How well do first-principles methods describe Lu4NiCd (F-43m)?

Lattice constant a
- calculated, DFT (PBE): 13.2 Å
- calculated, DFT (PBEsol): 12.96 Å
- experiment: 13.219 Å (Guinier powder X-ray diffraction)